Formula	Space group	Case	Functional	Mean atomic volume [A^3/atom]	lab value
In4NSb3	Pmm2	-	BEEF-vdW	30.9	-
copper cadmium tin oxide CuCd2Sn3O6	P4mm	-	rev-vdW-DF2	16.6	-
zinc copper oxide Zn7CuO8	P4/mmm	+2% biaxial strain in the (110) plane	r2SCAN	9.9	-
InBi2Se4	R-3m	-	r2SCAN+rVV10	27.7	-
lead monoselenide	I-43m	-	r2SCAN	58.4	PbSe (Fm-3m): volume 28.71 Å³/atom (diffraction)
C6H8O4	P1	at 1 GPa	rVV10	8.3	C6H8O4 (P1) at ambient pressure: volume 9.21 Å³/atom (293 K, diffraction)
intermetallic Ag5Ni3	P2/m	-	PBEsol	14.3	-
SrCu3Ge4O12	Im-3	-	r2SCAN	9.6	-
thallium gallium oxide TlGaO2	Ima2	-	HSE06	15.9	-
PNi2GaO6	R3	-	MACE-MPA-0 (machine-learned potential)	9.3	-
indium tin oxide In2SnO	P6_3/mmc	-	MACE-MPA-0 (machine-learned potential)	21.8	-
Ba2HgMoO6	I4/m	-	PBEsol	14.7	-
Si5Ge6C	P3m1	+1.5% uniaxial strain along [0001]	PET-OMat-S (machine-learned potential)	20.6	-
barium zinc oxide Ba3ZnO4	Amm2	-	MS1	22.2	-
manganese aluminum tin oxide MnAl2SnO6	R3	-	rigid-ion Morse (force field)	10.0	-
molybdenum chromium carbide Mo2Cr3C2	C2/m	+1.2% uniaxial strain along [100]	PBEsol	10.3	-
HfTeHI	R3m	-	rVV10	23.3	-
strontium calcium telluride SrCa2Te3	P-3m1	-	PET-OMat-S (machine-learned potential)	34.5	-
Z phase (TaCrN)	-	-	r2SCAN	11.0	-
intermetallic CrMnAl	I4mm	-	LAK	12.1	-
MgTe	F-43m	-0.5% biaxial strain in the (110) plane	PBEsol	33.2	unstrained MgTe (P63mc): volume 33.00 Å³/atom (diffraction)
AgCuBi	I4/mmm	-	r2SCAN	20.2	-
InGa3Sb2As2	P3m1	-	PBEsol+D3	26.6	-
C2N2S2Se	Pnma	at 1 GPa	PET-OMat-S+D3(BJ) (machine-learned potential)	17.8	C2N2S2Se (Pnma) at ambient pressure: volume 20.39 Å³/atom (diffraction)